DFT results

MACE-MPA-0+D3(BJ) (machine-learned potential) run on titanium dioxide(B) finished: V/N = 12.1 Å³/atom [experiment: TiO2 (P42/mnm): volume 10.39 Å³/atom (diffraction)]
PET-OMat-S (machine-learned potential) run on spinel cadmium chromium sulfide (Fd3̄m) finished: V/N = 19.6 Å³/atom [experiment: volume 19.05 Å³/atom (diffraction)]
PET-OMat-S (machine-learned potential) run on InGaPAs (R3m) finished: V/N = 25.2 Å³/atom
PBEsol run on trigonal Ga₂Al₂Sb₃P (P3m1) finished: V/N = 26.6 Å³/atom
PET-OMat-S (machine-learned potential) run on rhombohedral LiCo₃Fe₃Si₃Ge (R3m) finished: V/N = 11.8 Å³/atom
PBEsol run on orthorhombic ordered Hf₀.₅Ti₀.₅Si (Pmn2₁) finished: V/N = 15.6 Å³/atom
MACE-MPA-0+D3(BJ) (machine-learned potential) run on cubic Cs₂GeI₆ (Fm3̄m) finished: V/N = 41.5 Å³/atom
SevenNet-0 (machine-learned potential) run on fluorite-type PtIn₂ finished: V/N = 22.7 Å³/atom [experiment: volume 21.37 Å³/atom (diffraction)]
PBE run on orthorhombic CaPdAuSi₂ (F222) finished: V/N = 18.4 Å³/atom
EAM (force field) run on PdNiAu2 (P4/mmm) finished: V/N = 14.9 Å³/atom
r²SCAN run on tetragonal SrAgSF (P4/nmm) finished: V/N = 18.9 Å³/atom
PET-OMAD-S (machine-learned potential) run on BSb (F-43m) finished: V/N = 17.8 Å³/atom